rhombohedral rubidium niobate [R3m, rhombohedral] by SevenNet-l3i5 (machine-learned potential) (remark: without LO-TO splitting) => highest zone-center phonon 600 cm⁻¹
Zn3SeTe2 [P3m1] by Stillinger-Weber (force field) (remark: without LO-TO splitting) => highest zone-center phonon 310 cm⁻¹
trigonal BiBaAsO$_{6}$ [P312, trigonal] by r²SCAN+D3(BJ)-ATM (remark: without LO-TO splitting) => highest zone-center phonon 662 cm⁻¹
rhombohedral In$_{7}$N$_{2}$P$_{4}$As [R3m, rhombohedral], uniaxial ε_[11$\bar{2}$0] = -2.25%, ε$_{⊥}$ = 0 by r2SCAN (remark: without LO-TO splitting) => highest zone-center phonon 524 cm⁻¹
orthorhombic ordered BaZn$_{2}$Al$_{0.5}$Ga$_{0.5}$Ge [Amm2, orthorhombic] by r2SCAN (remark: without LO-TO splitting) => highest zone-center phonon 275 cm⁻¹
orthorhombic Au$_{2}$RbPS$_{4}$ [I222, orthorhombic] by PBEsol (remark: without LO-TO splitting) => highest zone-center phonon 513 cm⁻¹
trigonal Zn$_{3}$Hg$_{2}$MgS$_{6}$ [P3m1, trigonal], at 1 GPa by PET-MAD-S 1.6 (machine-learned potential) (remark: without LO-TO splitting) => highest zone-center phonon 396 cm⁻¹
anatase titanium dioxide [I4$_{1}$/amd, tetragonal] by r2SCAN (remark: without LO-TO splitting) => highest zone-center phonon 640 cm⁻¹; vs experiment: highest zone-centre phonon 639 cm⁻¹ (anatase, powder, Raman)
Rh5Sb3 [Cmmm] by PBEsol (remark: without LO-TO splitting) => highest zone-center phonon 245 cm⁻¹
rhombohedral AlGa$_{3}$N$_{3}$Sb [R3m, rhombohedral] by PBEsol (remark: without LO-TO splitting) => highest zone-center phonon 515 cm⁻¹
BaLaIr2Ge2 [P4mm] by HSE06 (remark: doubtful: it relaxed to a cell whose proportions differ from the given one's by over 8%; without LO-TO splitting) => highest zone-center phonon 238 cm⁻¹
Ga2NSb [Pmc21] by PBEsol (remark: without LO-TO splitting) => highest zone-center phonon 557 cm⁻¹
YScCSe [P-3m1] by PBEsol (remark: without LO-TO splitting) => highest zone-center phonon 541 cm⁻¹
orthorhombic Sn$_{2}$CuAuPd$_{4}$ [Amm2, orthorhombic] by SevenNet-l3i5 (machine-learned potential) (remark: without LO-TO splitting) => highest zone-center phonon 171 cm⁻¹
CaLuTeSe [R3m] by PBEsol (remark: without LO-TO splitting) => highest zone-center phonon 203 cm⁻¹
LiNaNb2S6 [Pmm2] by r2SCAN (remark: without LO-TO splitting) => highest zone-center phonon 511 cm⁻¹